DFT results

Formula  Symmetry  Case  measured  Theory  Remark  Result
ordered Mg$_{0.625}$Cd$_{0.375}$S  P-4, no. 81  -  -  HSE06 hybrid DFT  -  calculated minimum direct energy gap 3.591 eV
AlFe3O6  R3  -  -  revPBE  -  total magnetic moment per atom 0.5 μB/atom
W2MoO9  Cmmm  -0.75% uniaxial strain along [010]  -  HSE06@PBE  -  calculated VBM–CBM gap 1.9 eV
Ag1 Te2 Tl1  I-4m2, no. 119  -  volume = 29.23 Å³/atom (diffraction)  r²SCAN+rVV10  -  volume 29 Å³/atom
Ge1 Pd1 Pt1 Si1  P2$_1$/m, no. 11  -1% (001) biaxial strain  -  PET-OMat-S (machine-learned potential)  -  volume 16 Å³/atom
PtAu  P-6m2  +1% uniaxial strain along [0001]  -  PET-OMat-S (machine-learned potential)  -  volume 17 Å³/atom
ordered RuGe$_{0.5}$Si$_{0.5}$  P2$_1$, no. 4  -1.6% strain applied along the [010] axis  unstrained RuGe0.5Si0.5 (alloy, P213): band gap = 0.2 eV (electrical transport)  HSE06@PBE  doubtful: the step to a band edge, which was taken from another method's bands, may not hold here  calculated VBM–CBM gap 0.2 eV
monoclinic aluminum niobate  -  +1% strain applied along the [001] axis  -  DFT (PBEsol)  -  volume 12 Å³/atom